Simulation summary

| Compound | Symmetry | Case | observed | Theory | Remark | Highest phonon wavenumber at q = 0 (without LO–TO splitting) [cm⁻¹] |
|---|---|---|---|---|---|---|
| monoclinic ordered Mg$_{0.25}$Zn$_{0.75}$Te | Pm | - | - | r²SCAN | without LO-TO splitting | 270 |
| NaSnAs | P3m1 | - | - | PBEsol | without LO-TO splitting | 218 |
| Ag3Cu | Pm-3m | - | - | EAM (force field) | without LO-TO splitting | 187 |
| rhombohedral rubidium iodate | R3m | at the lattice parameters of CsIO$_{3}$ | - | r²SCAN | without LO-TO splitting | 764 |
| Mg5Pt3 | Cmmm | - | - | PET-OMat-S (machine-learned potential) | without LO-TO splitting | 374 |
| B2 PtAl | Pm$\bar{3}$m | - | - | optB88-vdW | without LO-TO splitting | 200 |
| tetragonal Hf$_{3}$Cu | P4/mmm | - | - | r²SCAN | without LO-TO splitting | 155 |
| wurtzite boron phosphide | - | uniaxial strain ε = -0.8% along [0001] | unstrained BP (zinc blende, F-43m): highest zone-centre phonon = 794 cm⁻¹ (300 K, Raman scattering) | r²SCAN | without LO-TO splitting | 821 |
| cubic MgScPdNi | F$\bar{4}$3m | - | - | SOGGA | without LO-TO splitting | 295 |
| tetragonal V$_{2}$Ni$_{3}$ | I4/mmm | at the lattice parameters of V$_{2}$Pd$_{3}$ | - | HSE06 | without LO-TO splitting | 205 |
| tetragonal ordered In$_{0.5}$Al$_{0.5}$Au | P4/mmm | - | - | HSE06 | without LO-TO splitting | 239 |
| monoclinic KSeO$_{2}$H | P2$_{1}$/m | - | - | SevenNet-0 (machine-learned potential) | without LO-TO splitting | 1941 |
| hexagonal NaBeAs | P$\bar{6}$m2 | - | - | PET-OMat-S+D3(BJ) (machine-learned potential) | without LO-TO splitting | 601 |
| α-quartz GeO2 | P3121 | +3% biaxial strain in the (0001) plane, other dimensions held | unstrained GeO2 (P3121): highest zone-centre phonon = 960 cm⁻¹ (Raman) | HSE06 | without LO-TO splitting | 977 |
| monoclinic MgCuAl$_{4}$ | C2/m | - | - | r²SCAN | without LO-TO splitting | 355 |
| cubic Au$_{3}$TaS$_{4}$ | P$\bar{4}$3m | - | - | r²SCAN | without LO-TO splitting | 382 |